Computed values

monoclinic SrOsO3 [C2/m, no. 12], (001) surface plane, 4.1 Å thick layer; r²SCAN; surface formation energy: 0.94 J m-2
hexagonal TaW2MoN4 [P-6m2, no. 187], (11-20) surface plane, 4.3 Å thick layer; HSE06; theoretical band-gap energy: 0.00 eV
trigonal NbW3S6Te2 [P3m1, no. 156], point defect I_S (site 2 of 6), 1 out of 18; r2SCAN+D3(BJ); substitutional energy: 1.36 eV
davemaoite (calcium metasilicate) [Pm-3m, no. 221], point defect Rh_Si, 1 out of 8; DD-RSH-CAM; theoretical electronic gap between occupied and empty levels: 3.389 eV; total spin moment per cell: 1 μB; maximum local spin moment: 0.748 μB
rhombohedral FeZnSn2O6 [R3, no. 146], neutral point defect V_O (site 1 of 2), 40-atom simulation cell, with respect to the elemental phases; r²SCAN (remark: doubtful: the reference from which the result counts may be unsound); energy of formation: 3.32 eV
powellite (calcium molybdate), point defect Pb_Mo, 1 out of 8; SCAN+rVV10; total spin moment per cell: 2.001 μB; maximum local spin moment: 0.562 μB
monoclinic C3N2H4I [C2/m, no. 12], 2D sheet, 2-layer; r2SCAN+D3(BJ) (remark: doubtful); reciprocal of the direction-averaged inverse hole effective mass: 8.207 m₀
tetragonal Ag3Cu7 [P4/mmm, no. 123], (110) surface plane, 4.0 Å thick layer; PET-MAD-S 1.6 (machine-learned potential); surface formation energy: 1.40 J m-2
WNi2 [Immm], (110) surface, 4.2 Å film; HSE06; D(E) averaged from about 0.2 eV below to about 0.2 eV above EF: 0.578 states/eV per atom
trigonal IrCo4Ni3 [P3m1, no. 156]; BLYP; D(E) averaged from about 0.2 eV below to about 0.2 eV above EF: 1.198 states/eV per atom; DOS spin polarization near EF: -50.45 %; maximum local spin moment: 1.647 μB
MgAlB4 [P6/mmm], Tl substituting for Al, 1 in 4; OFR2; D(E) averaged from about 0.4 eV below to about 0.4 eV above EF: 0.141 states/eV per atom
monoclinic PtNi2Cu3 [Cm, no. 8], (010) surface plane, 3.9 Å thick layer; EAM (force field); surface formation energy: 2.25 J m-2
hexagonal ZnTe (zinc telluride) [P6422, no. 181], point defect Ir_Zn, 1 out of 12; PBEsol; theoretical largest eigenvalue gap in the neighborhood of the Fermi level: 0.306 eV; theoretical electronic gap between occupied and empty levels: 0.000 eV; vs experiment: undoped ZnTe (F-43m): band gap = 2.39 eV (2 K)
Sm-type lithium, (0001) surface plane, 5.0 Å thick layer; r²SCAN (remark: doubtful); vacuum work function: 3.45 eV; vs experiment: Li (bcc, Im-3m): work function = 2.9 eV (polycrystal, field emission)
orthorhombic Ca4CuNi [Pmn21, no. 31]; r²SCAN; atomic volume: 29.7 Å^3/atom
PdCl2 (palladium(II) chloride), neutral point defect V_Pd in a sheet, in the palladium-rich limit, using a cell of 36 atoms; SevenNet-0 (machine-learned potential); energy of formation: 0.63 eV
tetragonal CrBr2 (chromium(II) bromide) [P42/mnm, no. 136], (001) surface plane, 3.7 Å thick layer; vdW-DF-cx; conduction band minimum below the vacuum level: 5.05 eV
monoclinic Co2PtNi8 [C2/m, no. 12], (001) surface plane, 16.1 Å thick layer; r²SCAN; surface formation energy: 2.67 J m-2
triclinic TiN3Cl3 [P-1, no. 2], neutral point defect V_Cl (site 2 of 3), supercell of 28 atoms; PBEsol+DMFT; maximum dynamically screened moment of a d shell in the paramagnetic state: 0.944 μB; max. instantaneous d moment: 1.512 μB
orthorhombic NbTi5Si6 [Immm, no. 71], point defect Ge_Si (site 1 of 3), 1 out of 12; r²SCAN; lattice parameter a: 3.596 Å; cell length b: 4.336 Å; unit-cell edge length c: 22.76 Å; mean dopant–neighbour distance over the 12 closest atoms: 2.788 Å; lattice volume change on a per-atom basis: 0.971 %
Ge10Si5C [Pm], In substituting for Ge (site 3 of 10), 1 in 20; PBEsol; D(E) averaged from about 0.4 eV below to about 0.4 eV above EF: 0.135 states/eV per atom
Cu4AuSn [C2]; LDA (remark: doubtful); excess enthalpy over a mechanical mixture of R32 Au5Sn and R32 Cu5Sn: -15.57 meV/atom
tetragonal YRu4Sn6 [I-42m, no. 121], point defect Bi_Sn (site 1 of 2), 1 out of 18; HSE06; D(E) averaged from about 0.4 eV below to about 0.4 eV above EF: 0.406 states/eV per atom
Ti4RuCoCu2 [P4mm], neutral Co-on-Ti antisite (next to 1 Co, 5 Cu and 8 Ti), 32-atom cell; r²SCAN; D(E) averaged from about 0.4 eV below to about 0.4 eV above EF: 0.814 states/eV per atom; DOS spin polarization near EF: -5.00 %; total spin moment per cell: 6.572 μB; maximum local spin moment: 1.884 μB